DFT results

Compound	Symmetry	System	Theory	Remark	Result	measured
Li4PbSe2I2	P4/mmm	neutral Pb_Se, 36-atom cell	GGA-PBEsol	-	net spin magnetic moment per cell 2 μB; maximum local spin moment 0.326 μB	-
ordered InP0.4As0.6	R3m	(11-20)-oriented surface, 4.3 Å film	GGA-PBE	-	theoretical E_g^dir 1.640 eV	InP0.4As0.6 (alloy, F-43m): band gap = 0.79 eV (film, 77 K, photoluminescence)
InGaNSb	P3m1	-	DFT-LDA	doubtful	mean Fermi velocity ⟨v_F⟩ 3.849 10⁵ m/s	-
WMoGe2Si2	C2/m	(110)-oriented surface, 12.0 Å film	PET-OMat-S (machine-learned potential)	-	γ_surf 1.7 J/m^2	-
AlBNP	P3m1	(11-20)-oriented surface, 7.9 Å film	GGA-PBE	-	IP 5.2 eV	-
ordered Hg0.5Zn0.5S	P3m1	Ga_Zn, 1 in 9	r²SCAN	-	ΔE_sub 1.3 eV	-
altaite (PbTe)	-	-	GGA-PBE	-	ν_VRH 0.245; polycrystalline longitudinal sound velocity 2.995 km s⁻¹; speed of sound (shear waves, polycrystal) 1.741 km s⁻¹; Debye temperature derived from elastic moduli 175.1 K	Poisson's ratio = 0.28 (rock salt, ultrasonic sound velocity), longitudinal speed of sound = 2900 m/s (NaCl type), transverse speed of sound = 1600 m/s (NaCl type), Debye temperature = 125 K (cubic, single crystal)
Ag4SO	P-43m	-	r²SCAN	-	E_f -0.1 eV/atom	-
Ga	Cmce	(010)-oriented surface, 15.5 Å film	DFT-LDA	doubtful	density of states within about 0.2 eV of the Fermi energy 0.509 states/eV per atom	-
Cu	Fm-3m	-	GGA-PBEsol	-	density of states within about 0.4 eV of the Fermi energy 0.283 states/eV per atom	-
Mo2SSe2Te	P3m1	vanadium incorporated on the Mo sublattice (next to 3 S and 3 Se), 25% V	PBE+D3(BJ)	-	lattice parameter a 3.299 Å; c 25.26 Å; doped-site bond distance d_avg, averaged over the 6 nearest neighbours 2.435 Å; relative variation of the volume per atom -0.906 %	-
Ti3Al	P63/mmc	Ta substituting for Ti, under -2.25% of biaxial strain in the (0001) plane, 1 in 18	DFT-LDA	doubtful: it includes the strain energy of another functional's geometry	ΔE_sub 0.2 eV	-
Hf4CP4	I4/mmm	(100) surface, 6.8 Å film	GGA-PBEsol	-	WF 4.2 eV	-
Cs2TiPS	P2/m	Si_P, 1 in 5	GGA-PBEsol	doubtful: it includes the strain energy of another functional's geometry	ΔE_sub 1.3 eV	-
NbWO4	P2_1/c	-	GGA-PBE	-	V/N 11 A^3/atom	-
Rb2PbO3	Cmc2_1	Sn_Pb, 1 in 6	GGA-PBE	-	lattice parameter a 11.12 Å; b-axis length 7.490 Å; c 6.091 Å; doped-site bond distance d_avg, averaged over the 5 nearest neighbours 2.079 Å; relative variation of the volume per atom -1.005 %	-
ordered Mg0.4Zn0.6O	Cm	Ag_Zn (site 3 of 3), 1 in 9	r²SCAN	-	net spin magnetic moment per cell 1 μB; maximum local spin moment 0.268 μB	-
Y2SbNbO8	C2	-	r²SCAN	-	theoretical band-gap energy 3.2 eV	-
CaC2	Cmcm	(001)-oriented surface, 9.5 Å film	DFT-LDA	-	theoretical band-gap energy 0.0 eV	-
β-AlGaO3	C2/m	(100) surface, 5.9 Å film	GGA-PBE	-	average nearest-neighbour interatomic distance 1.855 Å; separation of the film's two opposite outermost atomic planes 4.063 Å; min. internuclear distance 1.832 Å	-
CdFeCl4	C2/m	2D sheet, 2 layers	rev-vdW-DF2	-	WF 5.7 eV	-
Cd6Mg5HgS6Te6	P31m	-	GGA-PBEsol	-	E_f -0.6 eV/atom	-
ordered Ge0.2Si0.8	Cm	Ga_Ge (site 1 of 2), 16.7% Ga	GFN1-xTB (tight binding)	-	theoretical widest DOS gap near the Fermi level E_F 0.299 eV; theoretical energy of the lowest unoccupied state relative to the highest occupied state 0.000 eV	Ge0.2Si0.8 (alloy, amorphous): optical gap = 1.62 eV (film, hydrogenated (a-Si1-xGex:H), glow discharge)
Hf4TaC5	I4/m	neutral C vacancy (next to 4 Hf and 2 Ta), 30-atom cell, from the pure elements	r²SCAN	-	E_f 1.4 eV	-